| Compound | Space group | Case | observed | Functional | Remark | Volume [Å3/atom] |
|---|---|---|---|---|---|---|
| AgCaAsS4 | I-4 | - | - | MACE-MPA-0 (machine-learned potential) | - | 26 |
| Sn2PbSi | P-6m2, No. 187 | - | - | TM | doubtful: the cell isn't fully relaxed | 32 |
| ordered CsBeBr0.5Cl2.5 | Cm, No. 8 | - | - | PBEsol | - | 29 |
| InGaS2 | I4/mcm | - | - | r2SCAN | - | 23 |
| RhNi2Sn | P4/mmm, No. 123 | - | - | HSE06 | - | 14 |
| HfMoGe2 | Imm2, No. 44 | - | - | r2SCAN+SOC | - | 18 |
| ordered In0.8Al0.2As | R3m, No. 160 | - | - | r2SCAN | - | 27 |
| hcp Au | P63/mmc | +0.5% uniaxial strain along [11-20] | unstrained Au (P63/mmc): volume = 17.77 Å³/atom (diffraction) | HSE12s | - | 18 |
| Al5AsSb4 | R3m | +2% uniaxial strain along [1-100] | - | HSE06 | - | 28 |
| RuPtGeSi | Pmc2_1, No. 26 | - | - | r2SCAN | - | 15 |
| NbCrCo | Imma, No. 74 | at 3 GPa | - | BEEF-vdW | - | 13 |
| MgCd3STe3 | Pm | - | - | PBEsol | - | 31 |
| Lu2ScBiO6 | R3, No. 146 | - | - | r2SCAN | - | 14 |
| Ti7InN2 | Fm-3m, No. 225 | - | - | MS1 | - | 15 |
| AgGaSe2O8 | C2/m | - | - | r2SCAN+D3(BJ)-ATM | - | 13 |
| SiC2N4 | Pn-3m, No. 224 | - | - | r2SCAN | - | 21 |
| CuNb2Sb3 | P-4m2, No. 115 | - | - | r2SCAN | - | 20 |
| ordered Rb0.5K0.5Sr0.75Ca0.25Sb | Fmm2, No. 42 | - | - | r2SCAN | - | 44 |
| ordered Si0.5Sn0.125Ge0.375 | P1, No. 1 | - | - | PBEsol | - | 23 |
| zinc-blende BeS | - | +3% biaxial strain in the (001) plane | - | PBEsol | - | 15 |
| NaCl-type CrC | - | - | - | HISS | - | 9 |
| NiCo2SiGe | P-6m2 | at 3 GPa | - | PBEsol | - | 12 |
| rhombohedral double perovskite Ba2BiSbO6 | - | - | volume = 15.66 Å³/atom (diffraction) | PBEsol | - | 16 |
| Cu2CdTiS2Se2 | Fmm2, No. 42 | - | - | PET-OMat-S (machine-learned potential) | - | 22 |
| Ag3TaSSe3 | R3m, No. 160 | - | - | PBEsol | - | 28 |
| W3Cr | Fm-3m, No. 225 | - | - | r2SCAN | - | 15 |
| zinc-blende InSb | - | +1.2% uniaxial strain along [001] | unstrained InSb (F-43m): volume = 34.12 Å³/atom (diffraction) | r2SCAN | - | 35 |
| ordered Mg0.5Hg0.5Se | P-4m2, No. 115 | - | - | PBEsol | - | 28 |
| LiCa2PO | P4/mmm | - | - | HSE06 | - | 17 |
| V2Cu3Pd3 | C222, No. 21 | - | - | HSE03 | not the ground state; doubtful | 14 |
| ordered Zr0.5Ti0.5Se3 | Pm, No. 6 | - | - | rVV10 | - | 24 |
| rock-salt CdS | - | +1.5% uniaxial strain along [001] | unstrained CdS (F-43m): volume = 24.81 Å³/atom (diffraction) | PBEsol+D3(BJ) | - | 19 |